DFT results

According to r2SCANh, orthorhombic perovskite HfSrO3 (space group Pnma) has a magnetic moment of 0.00 μ_B/atom.
At the r2SCAN+rVV10 level, Rb2CrSnCl6 (space group P-1) shows a magnetic moment of 0.00 μ_B/atom.
According to r2SCAN+U, AgCoF6 (space group P-1) has a magnetic moment of 0.25 μ_B/atom.
According to r²SCAN, Ir3LaB2 (space group P6/mmm) has a magnetic moment of 0.00 μ_B/atom.
At the r²SCAN level, AlLiO2 (space group P3_121) shows a magnetic moment of 0.00 μ_B/atom.
According to r2SCAN+rVV10, KOH·2H2O (space group Amm2) has a magnetic moment of 0.00 μ_B/atom.
At the r2SCAN+rVV10 level, Ag2K2SiTe4 (space group Ibam) shows a magnetic moment of 0.00 μ_B/atom.
According to r²SCAN, CaCu5-type Co5Y has a magnetic moment of 1.33 μ_B/atom. Measurements on Co5Y (P6/mmm) find a saturation moment per atom of 1.283 μB (powder, 4.24 K, magnetization in fields up to 70 kOe).